DFT results

Formula, Space group, Case, experiment, Functional, Theoretical band gap [eV]
Mo2Te3S, -, two-dimensional crystal, -, PW91, 1.04
moncheite (platinum ditelluride), -, -, "PtTe2 (layered 1T, P-3m1): band gap 0.5 eV (monolayer, scanning tunneling spectroscopy)", r²SCAN+rVV10, 0.00
TiWCu2S4, P3m1, at 1 GPa, -, DFT (PBEsol), 0.00
HgSnCO, R3m, -, -, HSE06 hybrid DFT, 0.31
SnGa2O4, Ama2, -, -, HSE06@PBE, 4.06
ZrBr4, P2/c, -1.5% biaxial strain in the (001) plane, -, HSE06@PBE, 4.12
AlB5N6, R32, "+1.6% uniaxial strain along [11-20], other dimensions held", -, GFN1-xTB (tight binding), 2.19
WVSeTe3, P3m1, +1.2% biaxial strain in the (0001) plane, -, optB88-vdW, 0.00